DFT results

- ThRu<sub>2</sub> [Fd-3m], spin-paired calculation: r2SCAN meta-GGA volume per atom 18.5 Å3/atom; vs lab value: ThRu2 (Fd-3m): volume 18.67 Å³/atom (diffraction)
- MnCo3Ga4 [I4/mmm]: r2SCAN meta-GGA volume per atom 12.3 Å3/atom
- MnCoAl5 [P4/mmm]: DFT (PBEsol) volume per atom 14.4 Å3/atom
- Hf<sub>3</sub>RuRh<sub>4</sub> [Pbam]: r2SCAN meta-GGA volume per atom 16.1 Å3/atom